First-principles data

Calculations on paraelectric lithium niobate (10 GPa) with DFT (PBE) yield a calculated band gap of 2.64 eV. Measurements on LiNbO3 (R3c) at ambient pressure find a band gap of 4.0 eV (approximate value).

With PET-MAD-S 1.6 (machine-learned potential), we obtain for GeSi2 (P-3m1) (+2.4% axial strain along [1-100] at fixed cross-section) a lowest optical phonon at the zone centre (negative if imaginary) of 76.12 cm⁻¹.

With DFT-LDA, we obtain for thallium gallium disulfide (TlGaS2) (P3m1) a volume of 23.0 Å³/atom.

With AM05, we obtain for MnS2 (Pnnm) (-0.75% uniaxial strain along [100]) a net magnetic moment of 0.00 μB/atom.

With GW (G0W0@PBE), we obtain for SnSi4C5 (P3m1) (under biaxial strain of +1.6% in the (0001) plane) a calculated smallest direct gap of 3.098 eV.

With MACE-MPA-0 (machine-learned potential), we obtain for silver chloride (AgCl) (Pm-3m) an energy relative to the rocksalt structure of 133.8 meV/atom.

Calculations on In8P5As3 (Pm) with DFT (PBE) yield a volume of 27.6 Å³/atom.

Calculations on Ni2HgSi (P4/mmm) with DFT (PBE) yield a volume of 13.6 Å³/atom.

With r2SCAN meta-GGA, we obtain for Al2AsSb (P-4m2) (under biaxial strain of +1% in the (001) plane) a volume of 26.3 Å³/atom.

With DFT (PBE), we obtain for ZrSiC2 (P63mc) (remark: doubtful) a static dielectric constant of 23.3.

With PBE+rVV10L, we obtain for Mo3CrN4 (P-3m1) (uniaxially strained by -0.8% along [1-100]) a density of states within about 0.2 eV of the Fermi level of 0.568 states/eV per atom.

With PET-OMAD-S (machine-learned potential), we obtain for ZnSnAl4O8 (C2/m) a volume of 10.5 Å³/atom.

Calculations on Au3TaS2Te2 (Cmm2) (under biaxial strain of -0.8% in the (010) plane) with r2SCAN meta-GGA yield a mean electron effective mass of 0.26 m_e.

With mBJ, we obtain for perovskite potassium nickel trifluoride (uniaxially strained by -2.4% along [110]) a largest spin moment on one atom of 1.849 μB. Experiment gives unstrained KNiF3 (perovskite, Pm-3m) an ordered moment of 1.9 μB (for Ni, neutron diffraction).

Calculations on RuRhAl2 (P4/mmm) (+1% uniaxial strain along [110]) with MACE-MPA-0 (machine-learned potential) (remark: without LO-TO splitting) yield a highest zone-center phonon frequency of 356 cm-1.

Calculations on Cd2HgS3 (Imm2) with DFT (PBE) yield a bulk modulus of 53 GPa.

Calculations on TiW (Cmmm) (under biaxial strain of +1.6% in the (010) plane) with EAM (force field) yield a lowest optical phonon at the zone centre (negative if imaginary) of 101.8 cm⁻¹.

Calculations on TiWC (P3m1) with rVV10 yield a density of states within about 0.2 eV of the Fermi level of 0.313 states/eV per atom and a mean Fermi velocity of 2.232 10⁵ m/s.

Calculations on YScTa2O8 (P2) with DFT (PBE) (remark: doubtful: it includes the strain energy of another functional's geometry) yield a formation energy of -3.19 eV/atom.

Calculations on SnGe3Se4 (Pm) (under biaxial strain of +3% in the (001) plane) with rev-vdW-DF2 yield a mean electron effective mass of 0.28 m_e.

Calculations on Ba2TiPbO6 (Fm-3m) (under biaxial strain of -1.2% in the (001) plane) with DFT (PBEsol) yield a density of 7.504 g/cm³, a mean distance to the nearest neighbour of 2.158 Å, a shortest distance from O to its first shell of neighbours of 1.942 Å, a longest distance from O to its first shell of neighbours of 2.182 Å and a strain normal to the (001) plane of 0.835 %.

Calculations on PbCdTe2 (R3m) with DFT-LDA yield a formation energy of -0.18 eV/atom.

With PBE+D3(BJ), we obtain for SnMoS4 (Cm) a volume of 19.6 Å³/atom.

Calculations on zincblende scandium nitride with AM05 yield a calculated smallest direct gap of 2.376 eV. Experiment gives ScN (rock-salt, Fm-3m) a smallest direct gap of 2.1 eV.

With DFT (PBE), we obtain for L12 Ni3Fe (Pm-3m) a volume of 11.1 Å³/atom. In the lab, it shows a volume of 11.14 Å³/atom (diffraction).

Calculations on Ba3AsPO8 (R3m) (uniaxially strained by +3% along [0001]) with GLLB-SC yield a mean electron effective mass of 0.57 m_e.

Calculations on NaBr2F (P4/mmm) with DFT (PBE) yield a volume of 25.0 Å³/atom.

With DFT-LDA, we obtain for NbReS2Te2 (Pmn21) a volume of 20.8 Å³/atom.

Calculations on Ti3MoSi4 (Pmmm) with PET-OMat-S (machine-learned potential) yield a bulk modulus of 143 GPa.

With optB88-vdW, we obtain for SnTaTe4 (P-6m2) (remark: without LO-TO splitting) a highest zone-center phonon frequency of 192 cm-1.

Calculations on KTlF4 (I4/mcm) with SevenNet-0 (machine-learned potential) yield a formation energy of -2.16 eV/atom.

Calculations on rutile SnO2 (P42/mnm) with HSE06 hybrid DFT yield a calculated band gap of 2.83 eV. Experimentally, SnO2 (P42/mnm) has a band gap of 3.6 eV (tetragonal).